DFT results

monoclinic Li₃MnFe₂O₆ (space group C2/m, no. 12) by PBE+U -> a 12.81 angstrom, cell length b 3.019 angstrom, c 6.024 angstrom, conventional-cell β 103.9 deg
MgCdZn2O4 (space group P3m1) by PBE -> a 3.363 angstrom, c 10.96 angstrom, calculated density 5.126 g/cm³, mean nearest-neighbour distance 2.017 angstrom
Ti2Mo2CN3 (space group P3m1) by PBE -> a 2.889 angstrom, c 11.17 angstrom, calculated density 7.026 g/cm³, mean nearest-neighbour distance 2.160 angstrom, shortest N–X distance (X in the first shell) 2.142 angstrom, maximum first-shell N–neighbour separation r_max 2.215 angstrom
Zn3SSeTe (space group P3m1) by PBE -> a 4.086 angstrom, c 20.09 angstrom, calculated density 4.969 g/cm³, mean nearest-neighbour distance 2.466 angstrom, shortest Se–X distance (X in the first shell) 2.471 angstrom, maximum first-shell Se–neighbour separation r_max 2.498 angstrom
hexagonal cobalt(II) selenide (space group P6₃/mmc, no. 194) by PBEsol -> a 3.555 angstrom, c 5.114 angstrom, calculated density 8.181 g/cm³, mean nearest-neighbour distance 2.418 angstrom, shortest Co–X distance (X in the first shell) 2.418 angstrom, maximum first-shell Co–neighbour separation r_max 2.557 angstrom; vs measured: a = 3.61, c = 5.28 Å (freboldite), density = 7.65 g/cm³ (hexagonal, 298 K)
orthorhombic RbBaVO₃ (space group Cmce, no. 64) by PBE+U -> a 5.998 angstrom, cell length b 11.85 angstrom, c 13.16 angstrom
rutile vanadium dioxide (space group P4₂/mnm, no. 136), +0.8% biaxial strain in the (001) plane by PBEsol -> a 4.576 angstrom, c 2.791 angstrom, calculated density 4.713 g/cm³, mean nearest-neighbour distance 1.908 angstrom, shortest V–X distance (X in the first shell) 1.908 angstrom, maximum first-shell V–neighbour separation r_max 1.935 angstrom; vs measured: unstrained VO2 (C4 (rutile) type, P42/mnm): a = 4.55 Å; unstrained VO2 (tetragonal, P42/mnm): density = 4.65 g/cm³ (theoretical density)
paraelectric LiNbO3 (space group R-3c) by PBEsol -> a 5.183 angstrom, c 13.65 angstrom, calculated density 4.638 g/cm³, mean nearest-neighbour distance 1.970 angstrom, shortest O–X distance (X in the first shell) 1.967 angstrom, maximum first-shell O–neighbour separation r_max 1.981 angstrom; vs measured: a = 5.138, c = 13.499 Å (diffraction); LiNbO3 (R3c): density = 4.64 g/cm³ (298 K)
rhombohedral ScInO₃ (space group R32, no. 155), -4.5% biaxial strain in the (0001) plane by PBE -> a 5.205 angstrom, c 15.29 angstrom, calculated density 5.769 g/cm³, mean nearest-neighbour distance 2.071 angstrom, shortest O–X distance (X in the first shell) 2.047 angstrom, maximum first-shell O–neighbour separation r_max 2.259 angstrom
orthorhombic W₃ReS₈ (space group Pmm2, no. 25), +1.2% uniaxial strain along [001] by PBE+D3(BJ) -> a 3.135 angstrom, cell length b 12.09 angstrom, c 5.524 angstrom, calculated density 7.882 g/cm³, mean nearest-neighbour distance 2.399 angstrom, shortest S–X distance (X in the first shell) 2.376 angstrom
Nb₂S₃Se, freestanding sheet by PBEsol -> a 3.327 angstrom, cell length b 5.770 angstrom, mean nearest-neighbour distance 2.476 angstrom, separation of the outermost nuclei along the surface normal 3.279 angstrom, shortest Se–X distance (X in the first shell) 2.596 angstrom, maximum first-shell Se–neighbour separation r_max 2.605 angstrom
tetragonal InAl₂As₃ (space group I4̄m2, no. 119) by PBEsol -> a 4.113 angstrom, c 17.42 angstrom, calculated density 4.436 g/cm³, mean nearest-neighbour distance 2.493 angstrom